Calculated properties

DFT-PBE predicts that the (11-20) surface of MgZnO2 in R3m (9.7 Å film) has a theoretical Eg of 1.94 eV. Experimentally, MgZnO2 (alloy, P63mc) has a band gap of 4.5 eV (film).

DFT-PBEsol predicts that a (010)-oriented surface of CuAgS in Cmcm, orthorhombic (film 10.1 angstroms in thickness) has a theoretical Eg of 0.32 eV. As measured, bulk CuAgS (room-temperature orthorhombic (beta), Cmc21) has a band gap of 0.9 eV (optical diffuse reflectance).

DFT-PBE gives a (100)-oriented surface of CuZrSiAs in P4/nmm, tetragonal (film 7.3 angstroms in thickness) a theoretical Eg of 0.00 eV.

DFT-HSE06 gives a 2D sheet of PtSnS2Se2 in Pm, monoclinic (N = 3 layers) a theoretical Eg of 1.22 eV.

DFT-r2SCAN predicts that Na in Pm-3n, cubic has a theoretical Eg of 0.00 eV. Experimentally, Na (bcc, Im-3m) has a band gap of 0 eV (a metal, no gap).

DFT-PBEsol predicts that a (001) film of ScSb (about 12 Å thick) has a theoretical Eg of 0.00 eV.

DFT (LDA) predicts that AlScO3 perovskite has a theoretical Eg of 4.50 eV.

DFT-PBE predicts that P2Te3 in Pnma has a theoretical Eg of 0.26 eV.

RPBE gives a (100)-cut slab of MoW2Si6 (approximately 12 Å in thickness, {112}-oriented in the parent tetragonal frame, germanium in place of the outermost silicon) a theoretical Eg of 0.00 eV.

DFT-PBE gives the (11-20) surface of In4AlP3As2 in R3m (4.2 Å film) a theoretical Eg of 1.80 eV.

DFT-PBE predicts that a (11-20)-oriented surface of MoSi3C4 in P3m1, trigonal (film 6.2 angstroms in thickness) (remark: doubtful: the gap is so narrow that the bands may be crossed or inverted) has a theoretical Eg of 0.14 eV.

DFT-HSE06 predicts that SnSi in F-43m, cubic has a theoretical Eg of 1.12 eV.

HSE06@PBE gives InS in P63/mmc a theoretical Eg of 1.60 eV. Experiment gives InS (Pnnm) a band gap of 1.9 eV (single crystal, 300 K, optical measurements).

DFT-r2SCAN gives TiO2 in Pnma a theoretical Eg of 3.38 eV. Measurements on TiO2 (phase not stated) find a band gap of 3.0 eV (bulk).

DFT-HSE06 gives MnK6Cl8 in Fm-3m, cubic a theoretical Eg of 4.99 eV.

DFT (LDA) gives a 2D sheet of GeTiO3 in R-3, rhombohedral (1 layer thick) a theoretical Eg of 1.78 eV.